With DFT (PBEsol), we obtain for orthorhombic Ta$_2$O$_5$ (space group Cmmm) ((100) plane strained biaxially by -1%) (remark: without LO-TO splitting) a highest zone-center phonon of 873 cm-1. Calculations on rhombohedral SnPbSi$_6$ (space group R3m) (at the lattice parameters of SnGeSi$_6$) with PET-OMat-S (machine-learned potential) (remark: without LO-TO splitting) yield a highest zone-center phonon of 484 cm-1. With PET-OMat-S (machine-learned potential), we obtain for monoclinic Co$_3$NiSb$_3$As$_5$ (space group Pm) (remark: without LO-TO splitting) a highest zone-center phonon of 294 cm-1. With rigid-ion Morse (force field), we obtain for orthorhombic ZnTiO$_3$ (space group Pna2$_1$) ((001) plane strained biaxially by -1.5%) (remark: doubtful; without LO-TO splitting) a highest zone-center phonon of 839 cm-1. With DFT-LDA, we obtain for hexagonal BN (remark: without LO-TO splitting) a highest zone-center phonon of 1423 cm-1. In the lab, BN (P63/mmc) shows a highest zone-centre phonon of 1366 cm⁻¹ (hexagonal, AA' stacking, Raman spectroscopy). With MACE-MPA-0 (machine-learned potential), we obtain for rhombohedral LaScAl$_2$O$_6$ (space group R32) (remark: without LO-TO splitting) a highest zone-center phonon of 737 cm-1. Calculations on Pd2GeSi (space group P4mm) with DFT (PBEsol) (remark: without LO-TO splitting) yield a highest zone-center phonon of 304 cm-1. With PBE+D3(BJ), we obtain for trigonal ordered HfS$_{0.5}$Se$_{1.5}$ (space group P3m1) (biaxially strained by +2% in the (0001) plane, cell otherwise fixed) (remark: without LO-TO splitting) a highest zone-center phonon of 289 cm-1. With DFT (PBEsol), we obtain for rock-salt ZrN ((001) plane strained biaxially by +1%) (remark: without LO-TO splitting) a highest zone-center phonon of 508 cm-1. Calculations on orthorhombic TiTa$_2$Al$_9$ (space group Fmmm) ((001) plane strained biaxially by +1%) with EAM (force field) (remark: without LO-TO splitting) yield a highest zone-center phonon of 303 cm-1. With DFT (PBE), we obtain for L12 TaCo$_3$ (remark: without LO-TO splitting) a highest zone-center phonon of 257 cm-1. Calculations on tetragonal Cu$_2$ZnGeTe$_4$ (space group I-42m) (uniaxially strained by +3% along [001]) with DFT (PBEsol) (remark: without LO-TO splitting) yield a highest zone-center phonon of 219 cm-1. Calculations on rhombohedral TaCr$_4$C$_5$ (space group R-3m) with PET-OMat-S (machine-learned potential) (remark: without LO-TO splitting) yield a highest zone-center phonon of 630 cm-1. Calculations on rock-salt VN (at the lattice parameters of VO) with DFT (PBEsol) (remark: without LO-TO splitting) yield a highest zone-center phonon of 336 cm-1. Calculations on tetragonal ordered AlAs$_{0.4}$Sb$_{0.6}$ (space group I-4m2) with PBE+D3(BJ) (remark: without LO-TO splitting) yield a highest zone-center phonon of 361 cm-1. Calculations on orthorhombic CsHClF (space group Ima2) (biaxially strained by -1.5% in the (010) plane, cell otherwise fixed) with DFT (PBEsol) (remark: without LO-TO splitting) yield a highest zone-center phonon of 2336 cm-1. With CHGNet 0.3.0 (machine-learned potential), we obtain for tetragonal SrBaTi$_2$O$_6$ (space group P4/mmm) (remark: without LO-TO splitting) a highest zone-center phonon of 720 cm-1. With DFT-LDA, we obtain for cubic SrTiO$_3$ ((001) plane strained biaxially by -1.6%) (remark: without LO-TO splitting) a highest zone-center phonon of 607 cm-1. Experimentally, unstrained SrTiO3 (cubic perovskite, Pm-3m) has a highest zone-centre phonon of 544 cm⁻¹ (single crystal, 300 K, infrared ellipsometry). With DFT (PBE), we obtain for RuAl2 (space group I4/mmm) (at 8 GPa) (remark: without LO-TO splitting) a highest zone-center phonon of 460 cm-1. Calculations on HfZr2SiO8 (space group P-4m2) with SevenNet-0 (machine-learned potential) (remark: without LO-TO splitting) yield a highest zone-center phonon of 710 cm-1. Calculations on trigonal ordered W$_{0.5}$Mo$_{0.5}$Al$_5$ (space group P312) with EAM (force field) (remark: without LO-TO splitting) yield a highest zone-center phonon of 280 cm-1. Calculations on rhombohedral NaYAsBr (space group R3m) with PET-OMAD-S (machine-learned potential) (remark: without LO-TO splitting) yield a highest zone-center phonon of 208 cm-1. Calculations on orthorhombic Ga$_3$Al$_3$P$_4$As$_2$ (space group Pmm2) with SevenNet-l3i5 (machine-learned potential) (remark: without LO-TO splitting) yield a highest zone-center phonon of 410 cm-1. Calculations on TiO2 (space group Fd-3m) (+2.25% biaxial strain in the (001) plane, other dimensions held) with DFT-LDA (remark: without LO-TO splitting) yield a highest zone-center phonon of 945 cm-1. Experimentally, unstrained TiO2 (rutile, P42/mnm) has a highest zone-centre phonon of 826 cm⁻¹ (Raman-active B2g mode). Calculations on dhcp Co with r2SCAN meta-GGA (remark: without LO-TO splitting) yield a highest zone-center phonon of 242 cm-1. Calculations on a sheet of Al4TeSe2S (+2% uniaxial strain in its plane, at right angles to a shortest lattice vector) with DFT (PBEsol) (remark: without LO-TO splitting) yield a highest zone-center phonon of 452 cm-1. With PET-OMAD-S (machine-learned potential), we obtain for MgSnN2 (space group P3m1) (on the lattice of MgGeN2) (remark: without LO-TO splitting) a highest zone-center phonon of 763 cm-1. With DFT (PBEsol), we obtain for monoclinic ordered Zr$_{0.5}$Ti$_{0.5}$O$_2$ (space group C2/m) (remark: without LO-TO splitting) a highest zone-center phonon of 800 cm-1. When Zr0.5Ti0.5O2 (alloy, Pbcn) is measured, the highest zone-centre phonon is 799 cm⁻¹ (Raman spectroscopy). With DFT (PBEsol), we obtain for rock-salt ScC (space group Fm-3m) (remark: without LO-TO splitting) a highest zone-center phonon of 433 cm-1. With PET-OMat-S (machine-learned potential), we obtain for tetragonal Ca$_3$Fe$_2$O$_6$ (space group I4/mmm) (remark: without LO-TO splitting) a highest zone-center phonon of 670 cm-1. Calculations on a sheet of ScTeCl (+3% biaxial strain in its plane) with r2SCAN meta-GGA (remark: without LO-TO splitting) yield a highest zone-center phonon of 283 cm-1. Calculations on cubic W$_3$Ni (space group Pm-3m) with EAM (force field) (remark: without LO-TO splitting) yield a highest zone-center phonon of 183 cm-1.